DFT results

r2SCAN predicts that MnCu3Se2S2 (Cmm2, #35) has a net magnetization of 0.2 μ_B/atom.
HSE06 predicts that MnSO4 (C2/c, #15) (remark: not the ground state) has a net magnetization of 0.8 μ_B/atom.
r2SCAN gives Zn4FeHf5 (P4/mmm, #123) a net magnetization of 0.1 μ_B/atom.
PBEsol predicts that V3Mn4Si (R-3m) (+2% uniaxial strain along [1-100], other dimensions held) has a net magnetization of 0.1 μ_B/atom.
r2SCAN gives CrTe2 (Pnnm, #58) (+0.5% isotropic strain within the (001) plane) (remark: not the ground state) a net magnetization of 0.0 μ_B/atom. In experiments on unstrained CrTe2 (P-3m1), the saturation moment per atom is 0.5667 μB.
LDA predicts that BiFeCu (P4/nmm, #129) (uniaxially strained by +0.8% along [001]) has a net magnetization of 0.8 μ_B/atom.
rMS-RPBEl gives Co7Hf2 (C2/m, #12) a net magnetization of 1.0 μ_B/atom.
MVS predicts that Pd3V (P63/mmc, #194) has a net magnetization of 0.3 μ_B/atom.
PBEsol predicts that SrScFe4Ge4 (C2/m) has a net magnetization of 0.4 μ_B/atom.
BEEF-vdW gives BiMnRb (P4/nmm, #129) a net magnetization of 0.0 μ_B/atom.
PBEsol gives a freestanding sheet of VS2 (remark: doubtful) a net magnetization of 0.0 μ_B/atom.
r2SCAN predicts that RuTiBaO6 (P312, #149) has a net magnetization of 0.2 μ_B/atom.
r2SCAN predicts that CoNiPt2 (P-1) has a net magnetization of 0.9 μ_B/atom.
PBEsol+SOC gives HfFe2Al (Fm-3m) a net magnetization of 0.2 μ_B/atom.
r2SCAN predicts that IrLiF6 (R-3m, #166) has a net magnetization of 0.2 μ_B/atom.
MGGAC predicts that MgCoPt2B (P4/mmm) (on the lattice of MgCoNi2B) has a net magnetization of 0.2 μ_B/atom.
BEEF-vdW gives CoTiRhSe4 (Cm) a net magnetization of 0.3 μ_B/atom.
r2SCAN gives GaNi2Mn (P4/mmm, #123) (remark: not the ground state) a net magnetization of 0.0 μ_B/atom. As measured, GaNi2Mn (Fm-3m) has a saturation moment per atom of 1.05 μB.
HISS gives PtCrF6 (P-1, #2) (alternating spin-up and spin-down (100) planes) a net magnetization of 0.1 μ_B/atom.
PBEsol predicts that CuCo2CrN (P4/mmm, #123) has a net magnetization of 0.8 μ_B/atom.
PBEsol+SOC predicts that OsNa2Cl6 (R-3, #148) (-1% isotropic strain within the (0001) plane) has a net magnetization of 0.2 μ_B/atom.
BEEF-vdW gives EuGe2P2 (R-3m, #166) a net magnetization of 1.4 μ_B/atom.
HSE06 gives SrCa2CuSi2O8 (P-3m1) a net magnetization of 0.1 μ_B/atom.
PBEsol predicts that Fe3Al (Fm-3m) (-0.75% uniaxial strain along [110]) has a net magnetization of 1.4 μ_B/atom. Experiment gives unstrained Fe3Al (Fm-3m) a saturation moment per atom of 1.3 μB.